First-principles data

compound	symmetry	system	method	remark	result	experiment
Zr-doped layered hexagonal Al₀.₇₅Sc₀.₂₅N with charge-compensating cation vacancies (Zr on 6.25%, vacancies on 2.08% of cation sites), layers held flat	-	in-plane cell vectors of the wurtzite phase's (0001) plane scaled by +3% biaxial strain, one special quasi-random Al₃₂Sc₁₂Zr₃N₄₈ cell	r²SCAN+rVV10	not checked against measurements	a-axis lattice parameter 3.374 Å; c-axis lattice parameter 4.368 Å	-
KTaO₃ perovskite	-	(111) thin film under +2% biaxial strain, SG Cm, pseudocubic a ≤ b ≤ c	r²SCAN+rVV10	not checked against measurements	cell length a 4.016 Å; unit-cell dimension b 4.016 Å; c-axis lattice constant 4.021 Å; V_cell/Z 64.79 Å³; mean octahedron–anion–octahedron bond angle 176.4 deg; largest absolute difference between a cell angle and 90° 1.3 deg	-
(Zn, Hf)-codoped Al₀.₇₅Sc₀.₂₅N in the rocksalt structure (2.08% and 2.08% of cation sites, respectively)	-	zero pressure, one Al₃₄Sc₁₂HfZnN₄₈ SQS	DFT (r2SCAN)	not checked against measurements	a-axis lattice parameter 4.196 Å	-
polar orthorhombic (Pca21) Hf0.5Zr0.5O2 with Ge on 3.12% of the cation sites and Ce on 3.12% of the cation sites	-	stress-free, one quasi-random Hf15Zr15GeCeO64 cell	DFT-PBEsol	not checked against measurements	a-axis lattice parameter 5.258 Å; cell length b 5.038 Å; c-axis lattice parameter 5.065 Å	-
zinc blende AlN co-doped with 8.33% Sr and 8.33% Sn on the cation sites	-	zero pressure, one Al₄₀Sr₄Sn₄N₄₈ SQS	DFT-PBEsol	not checked against measurements	a-axis lattice parameter 4.510 Å	-
Mg-substituted BeO in the layered hexagonal phase, kept flat, with Mg at 41.7% cation-site occupancy	-	zero pressure, one Be₂₈Mg₂₀O₄₈ SQS	DFT-PBEsol	not checked against measurements	a-axis lattice parameter 3.068 Å; c-axis lattice parameter 4.381 Å	-
zinc blende AlN with Ca on 4.17% of the cation sites and Ge on 4.17% of the cation sites	-	stress-free, one quasi-random Al44Ca2Ge2N48 cell	DFT-PBEsol	not checked against measurements	a-axis lattice parameter 4.413 Å	-
perovskite BaZrO₃ supercell of 8 formula units with 1 Zr replaced by Ga and another 1 by Nb	-	most stable configuration found, fully relaxed, C2/m symmetry, pseudocubic a ≤ b ≤ c	DFT (LDA)	not checked against measurements	cell length a 4.105 Å; unit-cell dimension b 4.105 Å; c-axis lattice constant 4.119 Å; V_cell/Z 69.41 Å³; mean octahedron–anion–octahedron bond angle 172.6 deg; largest absolute difference between a cell angle and 90° 0.1 deg	-
rock-salt-structured SrO with Sr-site Ba substitution (8 in 16 f.u.)	-	one SQS realization, zero-stress geometry, s.g. P1, a ≤ b ≤ c in pseudocubic notation	DFT (LDA)	not checked against measurements	cell length a 5.261 Å; unit-cell dimension b 5.262 Å; c-axis lattice constant 5.262 Å; V_cell/Z 36.42 Å³; largest absolute difference between a cell angle and 90° 0.2 deg	-
layered hexagonal (held flat) AlN with Ga on 8.33% of the cation sites and La on 8.33% of the cation sites	-	stress-free, one quasi-random Al40Ga4La4N48 cell	DFT-PBEsol	not checked against measurements	a-axis lattice parameter 3.384 Å; c-axis lattice parameter 4.342 Å	-
calcium and germanium co-doped AlN, hexagonal BN-like polymorph with planarity enforced, 16.7% and 16.7% of cation sites respectively	-	zero pressure, one Al₃₂Ca₈Ge₈N₄₈ SQS	r²SCAN+rVV10	not checked against measurements	a-axis lattice parameter 3.400 Å; c-axis lattice parameter 4.341 Å	-
layered hexagonal (held flat) ZnO with Be on 8.33% of the cation sites	-	clamped to the wurtzite phase's (0001) plane at +1% biaxial strain, one quasi-random Zn44Be4O48 cell	r²SCAN+rVV10	not checked against measurements	a-axis lattice parameter 3.210 Å; c-axis lattice parameter 4.816 Å	-
ReCoB	Pnma	-	DFT-PBEsol	the lattice has imaginary phonons at 295 K in one or more functionals	a-axis length 5.5557 Å; unit cell dimension b 3.2696 Å; c-axis lattice parameter 6.4226 Å	a = 5.648, b = 3.221, c = 6.554 Å (diffraction, on the paper's own axes)
calcium and silicon co-doped GaN, hexagonal BN-like polymorph with planarity enforced, 16.7% and 16.7% of cation sites respectively	-	in-plane cell vectors of the wurtzite phase's (0001) plane scaled by -2% biaxial strain, one special quasi-random Ga₃₂Ca₈Si₈N₄₈ cell	DFT-PBEsol	not checked against measurements	a-axis lattice parameter 3.173 Å; c-axis lattice parameter 5.776 Å	-
wurtzite ZnS with Cd on 16.7% of the cation sites	-	stress-free, one quasi-random Zn40Cd8S48 cell	r²SCAN+rVV10	not checked against measurements	a-axis lattice parameter 3.848 Å; c-axis lattice parameter 6.307 Å	-
InP	P6₃mc, #186	wurtzite-type crystal structure	DFT (r2SCAN)	-	a-axis length 4.168 Å; c-axis lattice parameter 6.845 Å	-
polar o-Hf₀.₅Zr₀.₅O₂ co-doped on the cation sublattice with Ba (6.25%) and W (6.25%)	-	zero pressure, one Hf₁₄Zr₁₄Ba₂W₂O₆₄ SQS	hybrid DFT (HSE06)	not checked against measurements	a-axis lattice parameter 5.343 Å; cell length b 5.105 Å; c-axis lattice parameter 5.132 Å	-
magnesium and silicon co-doped AlN, hexagonal BN-like polymorph with planarity enforced, 16.7% and 16.7% of cation sites respectively	-	in-plane cell vectors of the wurtzite phase's (0001) plane scaled by +1% biaxial strain, one special quasi-random Al₃₂Mg₈Si₈N₄₈ cell	r²SCAN+rVV10	not checked against measurements	a-axis lattice parameter 3.147 Å; c-axis lattice parameter 4.373 Å	-
Pd2In	Pnma	-	DFT (r2SCAN)	-	a-axis length 5.6613 Å; unit cell dimension b 4.2276 Å; c-axis lattice parameter 8.2858 Å	-
polar orthorhombic (Pca21) Hf0.5Zr0.5O2 with Al on 6.25% of the cation sites and Ta on 6.25% of the cation sites	-	(001) film at 0% biaxial strain, one quasi-random Hf14Zr14Al2Ta2O64 cell	DFT (LDA)	not checked against measurements	a-axis lattice parameter 5.193 Å; cell length b 4.958 Å; c-axis lattice parameter 4.990 Å	-
rutile TiO₂ codoped with 1 Pb_Ti and 2 F_O per 16 f.u.	-	lowest-energy config. found, stress = 0, SG C2, ideal rutile axes, a ≤ b	DFT (LDA)	not checked against measurements; the rutile cell can't hold a distortion that may lower it	cell length a 4.606 Å; unit-cell dimension b 4.606 Å; c-axis lattice constant 2.979 Å; V_cell/Z 31.59 Å³; largest absolute difference between a cell angle and 90° 1.5 deg	-
zb-AlN:Fe with Fe on 4.17% of cation sites	-	zero pressure, one Al₄₆Fe₂N₄₈ SQS	DFT-PBEsol	not checked against measurements	a-axis lattice parameter 4.381 Å	-
zinc blende AlN co-doped with 8.33% Li and 8.33% P on the cation sites	-	zero pressure, one Al₄₀Li₄P₄N₄₈ SQS	DFT (LDA)	not checked against measurements	a-axis lattice parameter 4.324 Å	-
(In, W) co-doped anatase TiO₂ (2 In_Ti + 1 W_Ti in 16 f.u.)	-	energetically preferred among sampled configurations, mechanically free, C2 structure, axes a ≤ b of the anatase parent cell	DFT-PBEsol	not checked against measurements	cell length a 3.804 Å; unit-cell dimension b 3.804 Å; c-axis lattice constant 9.806 Å; V_cell/Z 35.47 Å³; largest absolute difference between a cell angle and 90° 0.1 deg	-